Calculated properties

HfGeO4 [Cmmm], N substituting for O (next to 1 Ge and 2 Hf), 3.12% N
functional: GGA-PBE
lattice constant a: 6.570 Å
lattice constant b: 6.700 Å
lattice constant c: 3.082 Å
mean distance from the doped site to its 3 nearest neighbours: 2.048 Å
change in volume per atom: 0.370 %

RuTeSe [Pmn21], P atom occupying a Se lattice site, site fraction 1/8
functional: GGA-PBEsol
lattice constant a: 3.841 Å
lattice constant b: 6.160 Å
lattice constant c: 5.080 Å
mean distance from the doped site to its 4 nearest neighbours: 2.445 Å
change in volume per atom: -0.949 %

CaMg4Y [P-6m2]
functional: GGA-PBEsol
lattice constant a: 6.095 Å
lattice constant c: 9.822 Å
density: 2.377 g/cm³
mean distance to the nearest neighbour: 3.169 Å
mean distance from Ca to its 16 nearest neighbours: 3.601 Å

D019 WIr3 [P63/mmc], Ta substituting for W, 1 in 6
functional: r²SCAN
lattice constant a: 5.525 Å
lattice constant c: 4.413 Å
mean distance from the doped site to its 12 nearest neighbours: 2.758 Å
change in volume per atom: 0.402 %

BaNi2Bi2O8 [R-3]
functional: GGA-PBEsol
lattice constant a: 5.046 Å
lattice constant c: 28.33 Å
density: 6.385 g/cm³
mean distance to the nearest neighbour: 2.033 Å
mean distance from Ni to its 6 nearest neighbours: 1.905 Å

Si3Ge2Sn [P3m1]
functional: GGA-PBEsol
lattice constant a: 4.033 Å
lattice constant c: 9.895 Å
density: 4.149 g/cm³
mean distance to the nearest neighbour: 2.428 Å
shortest distance between two atoms other than H: 2.396 Å

InGa2AlO6 [R3], Cd atom occupying an In lattice site, site fraction 1/4
functional: GGA-PBE
lattice constant a: 5.140 Å
lattice constant c: 13.84 Å
mean distance from the doped site to its 6 nearest neighbours: 2.276 Å
change in volume per atom: 0.488 %

NiIBr, free-standing 2D crystal
functional: GGA-PBEsol
lattice constant a: 3.756 Å
mean distance to the nearest neighbour: 2.583 Å
height between the outermost atoms: 2.865 Å
mean distance from Ni to its 6 nearest neighbours: 2.600 Å

SbGaSe2Te [Cm]
functional: r²SCAN+D3(BJ)
lattice constant a: 19.28 Å
lattice constant b: 3.940 Å
lattice constant c: 6.946 Å
density: 6.042 g/cm³
mean distance to the nearest neighbour: 2.705 Å
β of the conventional cell: 96.25 °

W4S3Te5 [Pm], Ta substituting for W (site 3 of 4), 12.5% Ta
functional: r²SCAN+D3(BJ)
lattice constant a: 6.026 Å
lattice constant b: 3.357 Å
lattice constant c: 14.31 Å
mean distance from the doped site to its 8 nearest neighbours: 2.736 Å
change in volume per atom: 0.501 %

rock salt calcium monotelluride [Fm-3m], S atom occupying a Te lattice site, site fraction 1/16
functional: GGA-PBE
lattice constant a: 6.355 Å
mean distance from the doped site to its 6 nearest neighbours: 3.018 Å
change in volume per atom: -1.803 %

InGa5P3As3 [Pm]
functional: GGA-PBEsol
lattice constant a: 5.612 Å
lattice constant b: 3.966 Å
lattice constant c: 11.94 Å

Al6P5Sb [Pmm2]
functional: GGA-PBE
lattice constant a: 3.974 Å
lattice constant b: 11.96 Å
lattice constant c: 5.604 Å
density: 2.735 g/cm³
mean distance to the nearest neighbour: 2.407 Å
mean distance from Sb to its 4 nearest neighbours: 2.620 Å

CoZrP2 [P4/nmm], Hf substituting for Zr, 25% Hf
functional: GGA-PBE
lattice constant a: 3.597 Å
lattice constant c: 8.873 Å
mean distance from the doped site to its 12 nearest neighbours: 2.811 Å
change in volume per atom: -0.405 %

TaNbCN [R3m]
functional: GGA-PBE
lattice constant a: 3.153 Å
lattice constant c: 15.52 Å

GaAl5N6 [P31m], O atom occupying a N lattice site (site 2 of 3), site fraction 1/18
functional: r²SCAN
lattice constant a: 5.389 Å
lattice constant c: 5.089 Å
mean distance from the doped site to its 4 nearest neighbours: 2.025 Å
change in volume per atom: 1.017 %

BiSbSeTe2 [Cm], Br substituting for Te (site 1 of 4), 1 in 12
functional: PBE+D3(BJ)
lattice constant a: 7.377 Å
lattice constant b: 4.319 Å
lattice constant c: 19.48 Å
mean distance from the doped site to its 3 nearest neighbours: 3.068 Å
change in volume per atom: 0.342 %

Ga3AlO6 [Cm]
functional: GGA-PBEsol
lattice constant a: 12.15 Å
lattice constant b: 3.006 Å
lattice constant c: 5.774 Å

CaTlScN2 [R3m]
functional: GGA-PBEsol
lattice constant a: 3.399 Å
lattice constant c: 23.29 Å
density: 6.784 g/cm³
mean distance to the nearest neighbour: 2.255 Å
shortest distance between two atoms: 2.119 Å

Al6Te2SSe3, As substituting for Se (site 2 of 2) in a sheet, 1 in 9
functional: GGA-PBEsol
lattice constant a: 6.617 Å
height between the outermost atoms: 5.148 Å
mean distance from the doped site to its 3 nearest neighbours: 2.431 Å
change in area per atom: 0.887 %

Ti2MnCo [P4/mmm]
functional: GGA-PBEsol
lattice constant a: 2.933 Å
lattice constant c: 5.838 Å
density: 6.928 g/cm³
mean distance to the nearest neighbour: 2.527 Å
shortest distance between two atoms: 2.517 Å

CrB-type calcium monosilicide
functional: GGA-PBEsol
lattice constant a: 4.483 Å
lattice constant b: 10.66 Å
lattice constant c: 3.864 Å
density: 2.453 g/cm³
mean distance to the nearest neighbour: 2.741 Å
shortest distance between two atoms: 2.431 Å
observed: a = 4.59, b = 10.795, c = 3.91 Å (diffraction, on the paper's own axes), density = 2.386 g/cm³ (X-ray)

TaVS4 [P-6m2], Nb substituting for Ta, 1 in 4
functional: PBE+D3(BJ)
lattice constant a: 3.234 Å
lattice constant c: 11.76 Å
mean distance from the doped site to its 6 nearest neighbours: 2.455 Å
change in volume per atom: -0.275 %

TiIrSi2 [P21/m]
functional: r²SCAN
lattice constant a: 4.685 Å
lattice constant b: 3.982 Å
lattice constant c: 6.163 Å
density: 8.688 g/cm³
mean distance to the nearest neighbour: 2.435 Å
β of the conventional cell: 99.93 °

Nb2N3 [P-3m1]
functional: GGA-PBEsol
lattice constant a: 3.006 Å
lattice constant c: 6.557 Å
density: 7.371 g/cm³
mean distance to the nearest neighbour: 1.846 Å
shortest distance between two atoms: 1.374 Å

MgLaGa [P31m]
functional: GGA-PBEsol
lattice constant a: 7.480 Å
lattice constant c: 4.582 Å

WMo3Se2Te6 [P3m1]
functional: rev-vdW-DF2
lattice constant a: 3.475 Å
lattice constant c: 27.66 Å

Cu2SSe [P3m1], Sb atom occupying a Se lattice site (site 3 of 3), 11.1% Sb doping
functional: GGA-PBE
lattice constant a: 3.869 Å
lattice constant c: 17.32 Å
mean distance from the doped site to its 5 nearest neighbours: 2.552 Å
change in volume per atom: 0.315 %

Ti6IrAu [Pm-3]
functional: GGA-PBEsol
lattice constant a: 4.994 Å

LaMn2Ge2 [I4/mmm]
functional: GGA-PBEsol
lattice constant a: 4.001 Å
lattice constant c: 10.91 Å
observed: a = 4.196, c = 10.981 Å (ThCr2Si2-type tetragonal, 300 K, powder XRD)

Ga5AlP2As4 [R3]
functional: GGA-PBEsol
lattice constant a: 6.822 Å
lattice constant c: 19.48 Å

CrI3 (chromic iodide), free-standing 2D crystal
functional: GGA-PBEsol
lattice constant a: 6.816 Å
mean distance to the nearest neighbour: 2.688 Å
height between the outermost atoms: 3.081 Å
mean distance from I to its 2 nearest neighbours: 2.688 Å